2H-gallium phosphide by GW (G₀W₀@PBE) -> computed bandgap 2.0 eV [measured: GaP (P63mc): band gap 2.19 eV (nanostructure, film, 10 K, photoluminescence excitation)]
BaMgCd$_{4}$Sb$_{4}$ in P2/m, monoclinic by PET-OMat-S (machine-learned potential) -> VRH shear modulus G 10.67 GPa, Hill-averaged Young's modulus 29.17 GPa
CoGe (cobalt monogermanide) in P6$_{3}$/mmc, hexagonal by MACE-MPA-0 (machine-learned potential) -> total energy with respect to the C2/m structure 431.4 meV per atom
wurtzite zinc telluride in P6$_{3}$mc, hexagonal by LDA -> formation energy from the elements -0.4 eV/atom [measured: ZnTe (F-43m): formation enthalpy -28.1 kcal/mol, or -0.609 eV/atom (298 K)]
NbWV2O8 in P2/m by PBE -> net magnetization 0.3 μ_B/atom
TiGeSi$_{2}$O$_{8}$ in P3m1, trigonal, at 20 GPa by PBEsol -> atomic volume 17 Å³ per atom
Mn$_{3}$Co$_{3}$Ga$_{2}$N$_{2}$ in Pmmm, orthorhombic, under biaxial strain of -2% in the (100) plane by PET-OMat-S (machine-learned potential) -> energy relative to the unstrained structure 9.888 meV per atom, direction-averaged in-plane stress σ$_{ip}$ (positive for tension) -7.787 GPa
MgCd2S2Se in P3m1, -1.6% biaxial strain in the (11-20) plane by MACE-MPA-0 (machine-learned potential) (remark: without LO-TO splitting) -> highest optical phonon frequency at Γ 332 cm⁻¹
K$_{4}$HgCS in R3m, rhombohedral, under biaxial strain of +1% in the (0001) plane by PBE -> energy relative to the unstrained structure 0.905 meV per atom, direction-averaged in-plane stress σ$_{ip}$ (positive for tension) 0.455 GPa
Ga$_{4}$Al$_{3}$N$_{4}$Sb$_{3}$ in Cm, monoclinic by MACE-MPA-0 (machine-learned potential) (remark: doubtful: it relaxed to a cell whose proportions differ from the given one's by over 8%) -> atomic volume 17 Å³ per atom
Na4SnO3 in Cc, -2.4% biaxial strain in the (100) plane by PBEsol+D3(BJ) -> electron band mass 1.54 m_0
PtS2 in P-3m1, -1% biaxial strain in the (0001) plane by GFN1-xTB (tight binding) -> energy relative to the unstrained structure 0.207 meV per atom, direction-averaged in-plane stress σ$_{ip}$ (positive for tension) -0.179 GPa
InAlBN$_{3}$ in P3m1, trigonal by LDA -> electron band mass 0.30 m_0
GaLu$_{3}$O$_{6}$ in Cm, monoclinic by PBE (remark: without LO-TO splitting) -> highest optical phonon frequency at Γ 666 cm⁻¹
Ta$_{3}$Mo$_{5}$ in Pmmm, orthorhombic by BLYP -> electronic DOS in a window of about ±0.2 eV centered on the Fermi energy 0.543 states/eV per atom
Sn6SSe5 in P2/m by PBEsol (remark: doubtful: it includes the strain energy of another functional's geometry) -> formation energy from the elements -0.4 eV/atom